compound & space group & expt. & functional & Poisson's ratio (Hill average) & longitudinal speed of sound in a polycrystal [km/s] & transverse speed of sound in a polycrystal [km/s] & elastic Debye temperature [K] \\
\hline
HfV3O8 & Immm & - & DFT (PBEsol) & 0.301 & 7.864 & 4.199 & 641.5 \\
ScTiAl4 & F-43m & - & hybrid DFT (HSE06) & 0.169 & 8.311 & 5.243 & 669.7 \\
AuNi2 & I4/mmm & - & DFT (PBEsol) & 0.365 & 4.506 & 2.076 & 298.8 \\
LaO & Fm-3m & Debye temperature = 305 K (polycrystal, calorimetric, normal-state heat capacity) & DFT (PBEsol) & 0.284 & 5.507 & 3.023 & 394.1 \\
La3AlO & Pm-3m & - & DFT (PBEsol) & 0.265 & 4.549 & 2.574 & 293.1 \\
MgZr3N & Pm-3m & - & DFT (PBEsol) & 0.268 & 6.401 & 3.606 & 455.8 \\
TaRh7 & Fm-3m & - & DFT (PBEsol) & 0.263 & 6.158 & 3.493 & 481.0 \\
ScMoB2 & Amm2 & - & DFT (PBEsol) & 0.181 & 8.533 & 5.324 & 781.4 \\